DFT results

Task: estimate the DFT-r2SCAN result for cubic perovskite RbGeBr3.
Answer: volume 33.0 Å³ per atom
Experiment gives RbGeBr3 (Pna21) a volume of 34.80 Å³/atom (diffraction).

Q: What does DFT-PBE give for trigonal InGaAlAs3 in P3m1?
A: The volume is 25.7 Å³ per atom.

Task: estimate the PET-OMat-S+D3(BJ) (machine-learned potential) result for monoclinic GeSi2O6 in C2 (+1.5% biaxial strain in the (010) plane).
Answer: volume 13.3 Å³ per atom

Q: What does rev-vdW-DF2 give for trigonal V2WMoTe8 in P3m1 (-0.5% biaxial strain in the (0001) plane)?
A: The volume is 25.1 Å³ per atom.

Task: estimate the DFT-PBEsol result for orthorhombic WTiO4 in Cmmm (+2% biaxial strain in the (010) plane).
Answer: volume 11.1 Å³ per atom

Task: estimate the DFT (LDA) result for trigonal GeSSe in P-3m1.
Answer: volume 20.3 Å³ per atom

Q: What does DFT-PBE give for tetragonal Cd4Sb2O in I4/mmm?
A: The volume is 23.6 Å³ per atom.

Task: estimate the DFT-PBE result for Cu2Al2Se3Te in C2.
Answer: volume 23.7 Å³ per atom